Calculated properties

At the DFT (PBEsol) level, In3Ga2As2Sb3 (I-4m2) (remark: without LO-TO splitting) shows a highest-frequency Γ mode without LO–TO splitting of 222 1/cm.
At the PET-OMat-S (machine-learned potential) level, Ba4IrCuZn2 (P-6m2) (remark: without LO-TO splitting) shows a highest-frequency Γ mode without LO–TO splitting of 172 1/cm.
According to DFT (PBEsol), ordered La2AsTe0.5S0.5 (No. 74) (remark: without LO-TO splitting) has a highest-frequency Γ mode without LO–TO splitting of 200 1/cm.
At the PET-MAD-S 1.6 (machine-learned potential) level, CdHg2S3 (No. 36) (remark: without LO-TO splitting) shows a highest-frequency Γ mode without LO–TO splitting of 287 1/cm.
According to DFT (PBEsol), Mg6Pd2Zn (P-3m1) (remark: without LO-TO splitting) has a highest-frequency Γ mode without LO–TO splitting of 309 1/cm.
According to MACE-MPA-0 (machine-learned potential), Mg5Au4Ge (No. 123) (remark: without LO-TO splitting) has a highest-frequency Γ mode without LO–TO splitting of 249 1/cm.
According to DFT (PBEsol), Ta2IrAl3 (No. 194) (remark: without LO-TO splitting) has a highest-frequency Γ mode without LO–TO splitting of 545 1/cm.
According to DFT (PBEsol), LiTlHgTe2 (No. 12) (remark: without LO-TO splitting) has a highest-frequency Γ mode without LO–TO splitting of 308 1/cm.
According to PET-OMat-S (machine-learned potential), RhNiCu2 (No. 166) (remark: without LO-TO splitting) has a highest-frequency Γ mode without LO–TO splitting of 273 1/cm.
At the DFT (PBEsol) level, CaLa3Pt2 (No. 26) (remark: without LO-TO splitting) shows a highest-frequency Γ mode without LO–TO splitting of 180 1/cm.
At the MACE-MPA-0 (machine-learned potential) level, Cr2MoVN4 (No. 187) (remark: without LO-TO splitting) shows a highest-frequency Γ mode without LO–TO splitting of 515 1/cm.
According to PET-MAD-S 1.6+D3(BJ) (machine-learned potential), Sn2Mo2S5Se3 (Cm) (remark: without LO-TO splitting) has a highest-frequency Γ mode without LO–TO splitting of 412 1/cm.
At the DFT (PBEsol) level, YCo4Sn6 (I-42m) (remark: without LO-TO splitting) shows a highest-frequency Γ mode without LO–TO splitting of 273 1/cm.
According to DFT (PBEsol), BSi2P (No. 122) (remark: without LO-TO splitting) has a highest-frequency Γ mode without LO–TO splitting of 763 1/cm.
At the DFT (PBEsol) level, Mn2SnF6 (No. 162) (remark: without LO-TO splitting) shows a highest-frequency Γ mode without LO–TO splitting of 395 1/cm.
According to DFT (PBEsol), Sc3Pt4In (No. 166) (remark: without LO-TO splitting) has a highest-frequency Γ mode without LO–TO splitting of 266 1/cm.
According to DFT (PBEsol), Mn2Ga3 (No. 83) (remark: without LO-TO splitting) has a highest-frequency Γ mode without LO–TO splitting of 264 1/cm.
At the DFT (PBEsol) level, Fe2CoPt3 (No. 65) (remark: without LO-TO splitting) shows a highest-frequency Γ mode without LO–TO splitting of 270 1/cm.
According to DFT (PBEsol), ordered Cd0.4Hg0.4Zn0.2S (No. 8) (remark: without LO-TO splitting) has a highest-frequency Γ mode without LO–TO splitting of 307 1/cm.
At the PET-MAD-S 1.6+D3(BJ) (machine-learned potential) level, BiSbTe3 (No. 31) (remark: without LO-TO splitting) shows a highest-frequency Γ mode without LO–TO splitting of 171 1/cm. As measured, BiSbTe3 (alloy, R-3m) has a highest zone-centre phonon of 155.5 cm⁻¹ (Raman).
At the DFT (PBEsol) level, YZr4N4 (I4/m) (remark: without LO-TO splitting) shows a highest-frequency Γ mode without LO–TO splitting of 529 1/cm.
At the PET-OMAD-S (machine-learned potential) level, TiTa2C2 (No. 15) (remark: without LO-TO splitting) shows a highest-frequency Γ mode without LO–TO splitting of 734 1/cm.
At the PET-OMat-S (machine-learned potential) level, CoNi5Zn6 (No. 65) (remark: without LO-TO splitting) shows a highest-frequency Γ mode without LO–TO splitting of 261 1/cm.
At the EAM (force field) level, Fe7Co (P-6m2) (remark: without LO-TO splitting) shows a highest-frequency Γ mode without LO–TO splitting of 272 1/cm.